Calculated properties

cubic PbTaO₃ (Pm-3m) | LDA | mean density of states in a window of roughly ±0.4 eV centred on EF: 0.386 states/eV per atom
tetragonal PtNiSi (P4/nmm) | WC | calculated band-gap energy: 0.00 eV [measured: PtNiSi (P-62m): band gap 0 eV (metallic, no gap)]
tetragonal CrSn₂O₆ (P4₂/mnm), -2.4% uniaxial deformation along [110] | LAK | volume: 11.2 Å³ per atom
triclinic CrAl₂S₄ (P-1) | PBEsol | formation energy from the elements: -0.91 eV per atom
tetragonal CrGaBr₂F (P4/mmm), (001)-layered antiferromagnetic order | HSE06 | net spin moment: 0.00 μB per atom
SrWO4 (I41/amd) | PBEsol | bulk elastic modulus: 67 GPa [measured: SrWO4 (I41/a): bulk modulus 64 GPa]
monoclinic Cu₂CdGeSe₄ (C2) | PBEsol | volume: 22.8 Å³ per atom
tetragonal Ni₂CoAl₃ (P4/mmm) | PBEsol | mean density of states in a window of roughly ±0.2 eV centred on EF: 0.506 states/eV per atom
orthorhombic Y₂SiO₅ (Pnma) | MACE-MPA-0 (machine-learned potential) | volume: 15.4 Å³ per atom [measured: Y2SiO5 (C2/c): volume 13.83 Å³/atom (diffraction)]
rhombohedral Sr₃Ta₂O₈ (R-3m) | PBEsol (remark: doubtful) | harmonic average of the effective mass of holes over crystal directions: 2.148 mₑ
tetragonal CsRbSnI₆ (P4/nmm) | HSE12 (remark: doubtful: it includes the strain energy of another functional's geometry) | E − E(F-43m ordering): -0.837 meV atom⁻¹
tetragonal Pb₂MgSeTe₂ (I4/mmm) | PET-OMat-S (machine-learned potential) | lowest optical phonon frequency at Γ (imaginary shown as negative): -131.8 cm^-1